Computed values

compound, symmetry, case, functional, remark, result, lab value
GeSi2O6, C2, [010] axis strained uniaxially by +1.5%, DFT (LDA), -, calculated smallest direct gap 5.375 eV, -
ordered AlAs0.75Sb0.25, Cm, -, DFT-PBEsol, -, volume 24 Å³/atom, -
Co3NiSi8, C2/m, -, DFT-PBE, -, lattice constant a 12.63 Å; lattice constant b 3.804 Å; lattice constant c 6.584 Å; density 4.905 g/cm³; mean distance to the nearest neighbour 2.319 Å; β of the conventional cell 100.1 °, -
HfSiO4, F-43m, -, DFT-PBEsol, -, electron effective mass 0.65 m_e, -
Cr2SbO6, P42/mnm, -, PBE+U, -, largest spin moment on one atom 2.710 μB, -
ordered GaTe0.5Se0.5, P-3m1, [0001] axis strained uniaxially by -3.6%, r2SCAN+D4, -, volume 27 Å³/atom, -
NiCu2Al, P2/m, +3.6% biaxial strain parallel to (010), DFT (LDA), -, calculated band gap 0.0 eV, -
ZnO, P42/mnm, -, PET-MAD-S 1.6 (machine-learned potential), without LO-TO splitting, highest zone-center phonon 587 cm-1, "ZnO (P63mc): highest zone-centre phonon = 551.7 cm⁻¹ (single crystal, 10 K, inelastic neutron scattering)"
LuScNi4O8, C2/m, -, PET-OMat-S (machine-learned potential), -, volume 12 Å³/atom, -
BP, P-6m2, +1% biaxial strain in the (0001) plane, rev-vdW-DF2, -, lowest optical phonon at the zone centre (negative if imaginary) 40.33 cm⁻¹, -
Pd2AuAg, Fm-3m, on the lattice of Pd2AuIn, DFT (r2SCAN), doubtful, density of states within about 0.2 eV of the Fermi level 0.430 states/eV per atom; mean Fermi velocity 3.315 10⁵ m/s, -
CoAgGa, P3m1, "collinear AFM, moments changing sign from one (0001) plane to the next", DFT-PBE, -, density of states within about 0.4 eV of the Fermi level 0.878 states/eV per atom; largest spin moment on one atom 1.205 μB; energy relative to the ferromagnetic start 7.52 meV per Co atom, -
BaCO3, R-3c, -, PBE0, -, calculated smallest direct gap 6.904 eV, -
BaFe2Ta2O9, I4/mmm, -, PBE+U, -, lattice constant a 3.951 Å; lattice constant c 26.26 Å, -
LiRu3Si2, P6/mmm, -, PET-OMat-S (machine-learned potential), without LO-TO splitting, highest zone-center phonon 437 cm-1, -
Li4TiS3O, Cmc21, -, DFT-PBE, -, calculated band gap 1.8 eV, -
Fe3CoNi2, Pmmm, under 7.5 GPa pressure, MEAM (force field), -, volume 11 Å³/atom, -
TaMo2N3, P-3m1, at 9 GPa, DFT-PBEsol, -, density of states within about 0.2 eV of the Fermi level 0.540 states/eV per atom, -
silver plumbite, C2/c, [100] axis strained uniaxially by -2%, PET-MAD-S 1.6 (machine-learned potential), -, volume 18 Å³/atom, unstrained Ag2PbO2 (C2/c): volume = 17.30 Å³/atom (diffraction)
anatase-type tin(IV) oxide, -, -, DFT-PBEsol, -, lowest optical phonon at the zone centre (negative if imaginary) 144.4 cm⁻¹; mean electronic relative permittivity 4.183; long-wavelength refractive index (mean over directions) 2.045, "SnO2 (P42/mnm): electronic permittivity = 4.05 (average over crystal directions); SnO2 (rutile, P42/mnm): refractive index = 2 (approximate)"
γ-nickel, -, -, DFT (LDA), -, magnetic moment 0.6 μB/atom, saturation moment per atom = 0.6 μB (bulk)
ordered Mg0.6Zn0.4O, R-3m, -, DFT-PBEsol, -, electron effective mass 0.31 m_e, -
ordered Sb2Se1.5Te1.5, Pm, -, DFT (LDA), doubtful: the gap is so narrow that the bands may be inverted, electron effective mass 0.30 m_e, -
CrB-type nickel monoboride, -, [001] axis strained uniaxially by +1.5%, DFT-PBEsol, -, volume 8 Å³/atom, unstrained NiB (Cmcm): volume = 8.02 Å³/atom (diffraction)
Hf3ZrCN3, R3m, [0001] axis strained uniaxially by +0.5%, PET-OMat-S (machine-learned potential), -, volume 12 Å³/atom, -
TaAl5, P6322, -, DFT-PBE, doubtful, density of states within about 0.4 eV of the Fermi level 0.460 states/eV per atom, -
Ba2Sb2O5, P21/c, -, SevenNet-l3i5 (machine-learned potential), -, volume 19 Å³/atom, -
copper aluminum dioxide, R3m, -, MACE-MPA-0 (machine-learned potential), -, shear modulus (Hill average) 32.41 GPa; Young's modulus (Hill average) 88.59 GPa; elastic constant C11 201.8 GPa; elastic constant C12 109.9 GPa; elastic constant C13 80.07 GPa; elastic constant C33 114.3 GPa, -
Ga4N3P, P-43m, constrained to the Al4N3P lattice, DFT (r2SCAN), -, shear modulus (Hill average) 90.68 GPa; Young's modulus (Hill average) 235.7 GPa; elastic constant C11 270.6 GPa; elastic constant C12 158.6 GPa; elastic constant C44 125.3 GPa, -
Rh2AgCu3, Pm, -, MACE-MPA-0 (machine-learned potential), -, shear modulus (Hill average) 55.32 GPa; Young's modulus (Hill average) 147.6 GPa; Poisson's ratio (Hill average) 0.334; longitudinal speed of sound in a polycrystal 4.690 km/s; transverse speed of sound in a polycrystal 2.343 km/s; elastic Debye temperature 325.9 K, -
WSSe, -, "sheet, -0.75% uniaxial strain along a shortest lattice vector", WC, doubtful, ionization potential 5.0 eV, -
Fe3CoPt4Ni4, Pmm2, -, EAM (force field), -, shear modulus (Hill average) 51.36 GPa; Young's modulus (Hill average) 141.3 GPa; Poisson's ratio (Hill average) 0.375; longitudinal speed of sound in a polycrystal 4.243 km/s; transverse speed of sound in a polycrystal 1.896 km/s; elastic Debye temperature 278.0 K, -